tetragonal Fe5Co4Ni [P4/mmm, No. 123]; PBE+D2; mean density of states in a window of roughly ±0.4 eV centred on E_F: 0.841 states/eV per atom; spin polarization around the Fermi energy: -65.35 %; largest local magnetic moment (spin contribution): 2.779 Bohr magnetons
rhombohedral Cs2NaGaCl6 [R-3m, No. 166]; PBEsol; cell volume per atom: 27.7 Å3/atom
orthorhombic HfZrNbN3(010) surface [Imm2, No. 44], 4.5-Å-thick slab; PBE (remark: doubtful); mean density of states in a window of roughly ±0.2 eV centred on E_F: 0.460 states/eV per atom
beta-Ga2Se3 [Cc], (010) surface, 11.7 Å film; PBEsol; EA: 4.13 eV
monoclinic Ta2NbVN4 [Cm, No. 8], neutral tantalum vacancy (Vac(Ta)) (site 1 of 2), 24-atom host supercell; PBE; average nearest-neighbor outward relaxation at the defect site: 0.090 Å; max. displacement of host atoms: 0.142 Å
delafossite PdCoO2(10-10) surface [R-3m, No. 166], 6.6-Å-thick slab; PBEsol; mean density of states in a window of roughly ±0.2 eV centred on E_F: 0.708 states/eV per atom
orthorhombic In2GaP2As [Imm2, No. 44]; LDA; calculated E_g (direct): 0.537 eV
tetragonal FeCoNi [I4mm, No. 107]; revPBE; mean density of states in a window of roughly ±0.4 eV centred on E_F: 1.016 states/eV per atom; spin polarization around the Fermi energy: -59.71 %; largest local magnetic moment (spin contribution): 2.552 Bohr magnetons
ScGaN2 [R-3m], (10-10) surface, 3.6 Å film; PET-OMAD-S+D3(BJ) (machine-learned potential); surface energy γ: 2.31 J/m^2
Mg3Sn, (0001) film, about 10 Å thick; PBEsol; calculated bandgap: 0.00 eV
AlB3N4, sheet; RPBE; ionization potential (IP): 5.41 eV
orthorhombic WSeTe [Pnnm, No. 58], sheet, 2-layer stack; HSE06@PBE; EA: 3.31 eV
Na2HgO2, (110) film, ≈7 Å thick, Hg → Pb substitution at the outermost Hg sites; HSE06; ionization potential (IP): 5.14 eV
face-centered cubic ruthenium(110) surface, 5.3-Å-thick slab; PBE; E_vac − E_F: 4.64 eV; vs experimental value: Ru (P63/mmc): work function = 4.52 eV (mean of literature values, surface cleanliness less certain)
trigonal GaAlPSb [P3m1, No. 156]; PBEsol (remark: doubtful); arithmetic mean of the Voigt and Reuss shear moduli: 31.91 GPa; Hill-averaged Young's modulus: 81.79 GPa; elastic tensor component C11: 102.7 GPa; elastic tensor component C12: 45.51 GPa; elastic tensor component C13: 30.89 GPa; elastic tensor component C33: 143.9 GPa
rhombohedral LaLu3Zr4O14 [R-3m, No. 166]; PBEsol; arithmetic mean of the Voigt and Reuss shear moduli: 90.86 GPa; Hill-averaged Young's modulus: 232.5 GPa; largest normal-mode wavenumber at the simulation cell's Brillouin-zone center: 770.9 cm⁻¹
orthorhombic WMoO6 [Pmc2_1, No. 26], sheet, 2-layer stack; LAK; conduction-band effective mass: 0.53 m_0
4H-cadmium iodide, sulfur at the iodine position (SI) (site 1 of 2), 1/16 substitution; PBE+D3 (remark: doubtful); net spin magnetisation per cell: 1 Bohr magnetons
InCu3O2 [R-3m]; PBE; mean density of states in a window of roughly ±0.4 eV centred on E_F: 0.080 states/eV per atom
hexagonal BaTl2(10-10) surface [P6_3/mmc, No. 194], 13.6-Å-thick slab; LDA; E_vac − E_F: 3.90 eV
tetragonal CoAg [P4/nmm, No. 129]; PET-OMat-S (machine-learned potential) (remark: without LO-TO splitting); highest phonon wavenumber at q = 0 (without LO–TO splitting): 243 cm⁻¹
body-centered cubic tungsten(110) surface, 4.5-Å-thick slab; PBE; E_vac − E_F: 4.60 eV; vs experimental value: work function = 5.22 eV (bcc, (110) face)
chalcopyrite copper indium sulfide(110) surface [I-42d, No. 122], 5.8-Å-thick slab; PBEsol; ionization potential (IP): 5.21 eV; vs experimental value: CuInS2 (I-42d): ionisation energy = 5.05 eV
RuSeTe [Pmn21], (100) surface, 5.9 Å film; LDA; E_vac − E_F: 5.09 eV